First-principles data

Q: What does PBE give for the Dy-Ni-In compound DyNiIn3 (space group Pm-3m)?
A: The V/N is 21.3 Å³ per atom.

Q: What does LDA give for wurtzite aluminum nitride (space group P63mc)?
A: The calculated Eg (direct) is 4.612 eV.
Measurements on AlN (P63mc) find a band gap of 6.1 eV (wurtzite, 0 K).

Task: estimate the PBE result for a sheet of indium gallium sulfide InGaS2 (remark: doubtful).
Answer: valence band maximum below the vacuum level 6.18 eV

Q: What does PET-MAD-S 1.6 (machine-learned potential) give for the Pt-Au-Ag compound Pt2AuAg (space group P2/m)?
A: The bulk elastic modulus is 172 GPa.

Q: What does PBE give for a sheet of HfSnSe2S2 (+1.6% uniaxial strain in its plane, at right angles to a shortest lattice vector, other dimensions held)?
A: The mean nearest-neighbour distance is 2.583 Å, the thickness t measured between outermost atomic centres is 3.067 Å, the d_min(Hf–first shell) is 2.484 Å and the longest Hf–neighbour distance in the first coordination sphere is 2.789 Å.

Task: estimate the Vashishta (force field) result for β-quartz silica (+2.4% uniaxial strain along [1-100]).
Answer: V/N 13.5 Å³ per atom
Measurements on unstrained SiO2 (P6222) find a volume of 13.23 Å³/atom (diffraction).

Task: estimate the SCAN result for Sc2InGaAl2N6 (space group P1).
Answer: orientationally averaged effective hole mass (harmonic average) 0.654 m_e

Task: estimate the PBEsol result for Hf2Zr4CB5 (space group P3m1) (-1% uniaxial strain along [0001]).
Answer: V/N 13.8 Å³ per atom

Q: What does PBEsol give for the barium calcium lead oxide BaCaPb2O6 (space group P4/mmm) (on the lattice of BaCaSn2O6)?
A: The calculated bandgap energy is 0.00 eV.

Task: estimate the PBE result for the zinc hafnium tin nitride Zn2HfSnN4 (space group Pc) (at 8 GPa).
Answer: me* 0.22 m_e

Q: What does r2SCAN give for the iridium platinum silicide IrPtSi2 (space group Pmn21) (+1% uniaxial strain along [100])?
A: The longest Pt–neighbour distance in the first coordination sphere is 3.011 Å and the mean transverse normal strain is -0.261 %.

Task: estimate the PBE result for Mg2ZnPAs (space group P3m1).
Answer: orientationally averaged effective hole mass (harmonic average) 0.184 m_e

Task: estimate the PBE result for the magnesium zinc oxide Mg2ZnO3 (space group Immm) (+2% biaxial strain in the (010) plane, other dimensions held).
Answer: static dielectric constant κ 19.4

Q: What does BLYP give for the cobalt nickel germanide CoNiGe (space group P3m1)?
A: The net spin moment is 0.14 μB/atom.

Q: What does SevenNet-0 (machine-learned potential) give for Ba2H3NO6 (space group P-62m) (+2.4% biaxial strain in the (0001) plane)?
A: The strain energy is 4.702 meV atom⁻¹ and the average of the two in-plane principal stresses (tension taken as positive) is 2.169 GPa.

Task: estimate the PBE result for TiNbSiGe (space group Pmmm).
Answer: DOS within ~0.2 eV of EF 0.547 states/eV per atom

Task: estimate the PBEsol result for Ge5Si2C (space group P3m1) (-1.5% uniaxial strain along [11-20]).
Answer: strain energy 1.997 meV atom⁻¹ and σ (uniaxial, tension positive) -2.125 GPa

Task: estimate the r2SCAN result for Ni2SiAl (space group P4/mmm).
Answer: DOS within ~0.2 eV of EF 0.260 states/eV per atom and average Fermi velocity 8.076 10⁵ m/s

Q: What does PBE give for the Sc-Nb-Ni compound ScNbNi2 (space group Pm) (+2.4% uniaxial strain along [100], other dimensions held)?
A: The calculated bandgap energy is 0.00 eV.

Q: What does PBE+D3(BJ) give for lead tetrafluoride (PbF4) (space group I4/mmm) (on the lattice of SnF4) (remark: doubtful; without LO-TO splitting)?
A: The maximum zone-center phonon frequency (no LO-TO splitting) is 610 cm^-1.

Task: estimate the SevenNet-0 (machine-learned potential) result for α-silicon nitride (space group P31c) (-0.5% biaxial strain in the (10-10) plane).
Answer: V/N 10.6 Å³ per atom
In the lab, unstrained Si3N4 (P31c) shows a volume of 10.49 Å³/atom (diffraction).

Q: What does LDA give for Li4Rh2HgSi (space group R3m)?
A: The formation energy per atom is -0.45 eV per atom.

Task: estimate the SevenNet-l3i5 (machine-learned potential) result for AuLuSSe (space group R3m).
Answer: formation energy per atom -1.01 eV per atom

Q: What does PW91 give for titanium digermanide (TiGe2) (space group I4/mmm) (remark: doubtful: it includes the strain energy of another functional's geometry)?
A: The relative total energy (Fddd phase taken as zero) is 168.0 meV atom⁻¹.

Q: What does optB88-vdW give for the tantalum germanide Ta3Ge (space group Pm-3n) (on the lattice of V3Ge)?
A: The DOS within ~0.2 eV of EF is 0.914 states/eV per atom.

Task: estimate the PBEsol result for the magnesium cadmium zinc selenide MgCdZn2Se4 (space group Amm2).
Answer: density ρ 4.646 g/cm³, mean nearest-neighbour distance 2.483 Å, cell length a 4.131 Å, b lattice parameter 9.853 Å, c-axis length 10.24 Å and average distance from the Se site to its 4 nearest neighbors 2.530 Å

Task: estimate the PBE+D3(BJ) result for zirconium tetrachloride (ZrCl4) (space group P2/c).
Answer: V/N 27.6 Å³ per atom
Experimentally, it has a volume of 27.82 Å³/atom (diffraction).

Task: estimate the LDA result for the yttrium indium gallium oxide Y2InGaO6 (space group R3) (at 16 GPa).
Answer: me* 0.38 m_e

Q: What does PBE give for TbNi4Tl2Si4 (space group I-42m)?
A: The formation energy per atom is -0.27 eV per atom.

Q: What does PBEsol give for yttrium tantalate (YTaO4) (space group P-4m2) (remark: without LO-TO splitting)?
A: The maximum zone-center phonon frequency (no LO-TO splitting) is 664 cm^-1.
Experimentally, YTaO4 (M fergusonite (monoclinic)) has a highest zone-centre phonon of 825 cm⁻¹ (Raman-active modes only, Raman spectroscopy).

Q: What does SevenNet-l3i5 (machine-learned potential) give for L12 TiPd3 (space group Pm-3m)?
A: The formation energy per atom is -0.64 eV per atom.
Experiment gives TiPd3 (P63/mmc) a formation enthalpy of -260 kJ/mol (powder, direct synthesis calorimetry).

Task: estimate the r2SCAN+rVV10 result for 1T-tantalum ditelluride (space group P-3m1).
Answer: DOS within ~0.2 eV of EF 0.539 states/eV per atom and average Fermi velocity 5.768 10⁵ m/s